[MACE-MPA-0 (machine-learned potential)] VTa5Pt2 [No. 115]: B0 = 280 GPa
[SevenNet-0 (machine-learned potential)] Hf2RuSi2 [No. 71]: B0 = 178 GPa
[r2SCAN] InGaSSe2 [No. 9]: ε(0) = 10.7
[PET-MAD-S 1.6 (machine-learned potential)] β-molybdenum diboride, at 10 GPa: atomic volume = 8.8 Å3/atom [measured: MoB2 (P6/mmm) at ambient pressure: volume 8.27 Å³/atom (diffraction)]
[PET-MAD-S 1.6+D3(BJ) (machine-learned potential)] ZrSn3S7Se [No. 156]: elastic stiffness constant C44 = 9.92 GPa, Poisson's ratio from the Hill-averaged bulk and shear moduli = 0.257
[r²SCAN+rVV10] AgCoSeS [No. 8] (remark: doubtful: the gap is so narrow that the bands may be inverted): orientationally averaged effective hole mass (harmonic average) = 0.933 m0
[r2SCAN] Sc3CuRh2Ga3 [No. 189]: phonon-limited basal-plane resistivity at room temperature = 58.05 μΩ-cm, c-axis electron-phonon resistivity at room temperature = 19.29 μΩ-cm, electron-phonon interaction constant lambda = 0.497, electronic MFP λe (T = 300 K) = 5.163 nm
[r2SCAN] V2Ga [No. 139]: elastic stiffness constant C13 = 112.4 GPa, elastic stiffness constant C33 = 266.5 GPa, elastic stiffness constant C44 = 116.8 GPa, Poisson's ratio from the Hill-averaged bulk and shear moduli = 0.272, longitudinal acoustic velocity (polycrystalline average) = 6.519 km s⁻¹, polycrystalline transverse sound velocity = 3.648 km s⁻¹
[AM05] Al7P2As2Sb3 [No. 119] (remark: doubtful: it includes the strain energy of another functional's geometry): enthalpy of formation = -0.25 eV per atom
[r2SCAN] LaTeF [No. 129]: enthalpy of formation = -3.04 eV per atom
[PBEsol] Ba2OsBiO6 [No. 148], ε_[1-100] = +0.75%, uniaxial (remark: not the ground state): magnetization M = 0.30 μB/atom
[PBEsol] In5Al2As4P3 [No. 160] (remark: without LO-TO splitting): highest phonon wavenumber at q = 0 (without LO–TO splitting) = 427 cm⁻¹
[r²SCAN+SOC] LiMoOsGa [F-43m]: enthalpy of formation = -0.23 eV per atom
[TASK] In2AlGaB2P6 [P1]: orientationally averaged effective hole mass (harmonic average) = 0.280 m0
[optB86b-vdW+U] CaHfSiO5 [C2/c]: calculated Eg^dir = 5.037 eV
[PBEsol] Cd2Zn2SeS3 [C2] (remark: doubtful): ε(0) = 10.0
[r2SCAN] fluorite-type AuIn2, ε_[111] = -0.8%, uniaxial: atomic volume = 23.7 Å3/atom [measured: unstrained AuIn2 (Fm-3m): volume 22.91 Å³/atom (diffraction)]
[PBEsol] TiCr5 [No. 12], under biaxial strain of -2.4% in the (010) plane (remark: without LO-TO splitting): highest phonon wavenumber at q = 0 (without LO–TO splitting) = 380 cm⁻¹
[RS-DDH] rock-salt barium monotelluride [No. 225], under biaxial strain of -1.5% in the (001) plane: calculated bandgap energy = 2.48 eV
[PBEsol] Sr2Mg2Au2Si3Ge [No. 5] (remark: without LO-TO splitting): highest phonon wavenumber at q = 0 (without LO–TO splitting) = 407 cm⁻¹
[HSE06] Cd2HgZnTe4 [No. 156]: calculated bandgap energy = 1.07 eV
[PBEsol] BaAl2Te4 [No. 97] (remark: without LO-TO splitting): highest phonon wavenumber at q = 0 (without LO–TO splitting) = 343 cm⁻¹
[MACE-MPA-0 (machine-learned potential)] Ta2CrCu [No. 225]: B0 = 248 GPa
[r2SCAN] MgCdHgTe3 [No. 44]: unit-cell edge length a = 4.632 angstrom, lattice parameter b = 4.632 angstrom, c-axis lattice parameter = 19.48 angstrom, crystal density = 5.722 g/cm3, average distance from each atom to its closest neighbor = 2.818 angstrom
[revM11] zirconium trisulphide (ZrS3) [No. 11], +2% axial strain along [100] at fixed cross-section: calculated Eg^dir = 7.024 eV [measured: unstrained ZrS3 (ZrSe3 type, P21/m): smallest direct gap 2.57 eV (single crystal, E perpendicular to b, optical absorption)]
[HSE06] BeZn4S5 [No. 119]: lowest optical-branch frequency at the BZ center (negative for an imaginary mode) = 72.60 cm⁻¹
[r²SCAN-L] Al4PtNi [P2/m]: atomic volume = 14.1 Å3/atom
[HSEsol+SOC] delafossite PdCoO2 [R-3m], -1.6% biaxial strain in the (10-10) plane: electronic density of states near the Fermi level (within about 0.2 eV) = 0.071 states/eV per atom, strain-induced change in total energy = 9.787 meV per atom, mean in-plane stress (negative in compression) = -10.22 GPa
[HSE06] Ga2Al2As3Sb [No. 35], +3% axial strain along [010] at fixed cross-section: calculated bandgap energy = 0.93 eV
[r2SCAN] gadolinium oxide fluoride (GdOF) [No. 129] (remark: without LO-TO splitting): highest phonon wavenumber at q = 0 (without LO–TO splitting) = 530 cm⁻¹
[SevenNet-0 (machine-learned potential)] Ca3PIBr2 [P4/mmm]: B0 = 41 GPa
[PBEsol] FeRh3Al2 [P4/mmm], +3% uniaxial strain along [100]: magnetization M = 0.68 μB/atom